crystal, symmetry, case, observed, functional, remark, result
BaAuO2, C2/m, -, -, r²SCAN+D3(BJ)-ATM, -, density of states within about 0.4 eV of the Fermi level 1.109 states/eV per atom
Ag2CuAl6, P-3m1, -, -, HSE06, -, density of states within about 0.2 eV of the Fermi level 0.238 states/eV per atom
Y2S2Se, Immm, +6.75% [010]/[100] shear strain, -, PBEsol, -, energy relative to the unstrained cell 10.08 meV/atom; shear stress 1.794 GPa
beta-V2O5, -, ε_biax = -1.2% in the (001) plane, "unstrained V2O5 (Pmmn): smallest direct gap = 2.3 eV (powder, diffuse reflectance)", HSE06+D3(BJ), -, "computed smallest direct gap 3.333 eV; energy relative to the unstrained cell 2.737 meV/atom; mean in-plane stress, positive in tension -3.314 GPa"
PbGeSiN4, Imma, -, -, MS0, doubtful: it includes the strain energy of another functional's geometry, energy of formation 0.37 eV/atom
CaIn2O4, P2_1/m, -, -, r²SCAN, -, lowest optical phonon at the zone centre (negative if imaginary) 87.35 cm⁻¹; mean electronic relative permittivity 3.795; long-wavelength refractive index (mean over directions) 1.948
Mg2LuAg, F-43m, -, -, optPBE-vdW, -, elastic constant C44 38.33 GPa; Poisson's ratio (Hill average) 0.326; longitudinal speed of sound in a polycrystal 3.571 km/s; transverse speed of sound in a polycrystal 1.816 km/s; elastic Debye temperature 217.1 K
RuCoNiAl3, P4mm, ε_biax = +2% in the (001) plane, -, MS-B86bl, -, "density of states within about 0.2 eV of the Fermi level 0.359 states/eV per atom; energy relative to the unstrained cell 10.03 meV/atom; mean in-plane stress, positive in tension 6.505 GPa"
Rb2TeBr5Cl, I4, -, -, rev-vdW-DF2, doubtful: it includes the strain energy of another functional's geometry, energy of formation -1.33 eV/atom
LaSc2InN4, P4/mmm, -, -, r²SCAN, -, density of states within about 0.2 eV of the Fermi level 0.105 states/eV per atom
Rb2PdF5, P4/mmm, -, -, PBEsol, without LO-TO splitting, top optical phonon 535 cm-1
Sc2InAlN4, R-3m, "uniaxially strained by +2% along [0001], zero transverse strain", -, LDA, -, computed smallest direct gap 1.924 eV
Hf3TiN4, Pmm2, -, -, WC, doubtful: it includes the strain energy of another functional's geometry, energy of formation -1.80 eV/atom
Hf3ScTi4As4, I4mm, in the Hf3ScTi4P4 lattice, -, r²SCAN, without LO-TO splitting, top optical phonon 403 cm-1
SrNb2O6, C2/m, -, -, MACE-MPA-0 (machine-learned potential), -, bulk modulus 85 GPa
SbN2SeS, C2/m, -, -, SCAN+rVV10, -, energy of formation -0.08 eV/atom